Simulation summary

At the r2SCAN meta-GGA level, K3SbO3 [P2_13] shows a bulk modulus B0 of 23 GPa. According to r2SCAN meta-GGA, LuRu [Pm-3m] has a bulk modulus B0 of 136 GPa. According to r2SCAN meta-GGA, Mg5Hf3 [P4/mmm] has a bulk modulus B0 of 52 GPa. At the r2SCAN meta-GGA level, La3CuIn3Ge2 [P-62m] shows a bulk modulus B0 of 67 GPa. At the r²SCAN+rVV10 level, La4PTe3 [Cmmm] shows a bulk modulus B0 of 63 GPa. At the r2SCAN meta-GGA level, SrPd2InGe [P4/nmm] shows a bulk modulus B0 of 85 GPa. According to r2SCAN meta-GGA, ScMgZr6 [Amm2] has a bulk modulus B0 of 82 GPa. At the r²SCAN+U level, CsNiPdF5 [Imma] shows a bulk modulus B0 of 49 GPa. According to r2SCAN meta-GGA, BaMg2ZnGe [I4mm] has a bulk modulus B0 of 44 GPa. At the r2SCAN meta-GGA level, Sc2Cu2Si3 [Cmcm] shows a bulk modulus B0 of 125 GPa. At the r2SCAN meta-GGA level, La2Y2Ge2O [I4/mmm] shows a bulk modulus B0 of 77 GPa. At the r2SCAN meta-GGA level, LiBH4 [Ama2] shows a bulk modulus B0 of 18 GPa. In experiments on LiBH4 (Pnma), the bulk modulus is 14.5 GPa.